DFT results

When simple cubic Sb (at 2 GPa) is calculated with LDA, the volume per atom is 27.3 Å^3/atom. As measured, Sb (Pm-3m) at ambient pressure has a volume of 31.55 Å³/atom (diffraction).
We ran SevenNet-0 (machine-learned potential) on Cd6S4SeTe (P3m1) and found that its volume per atom is 28.4 Å^3/atom.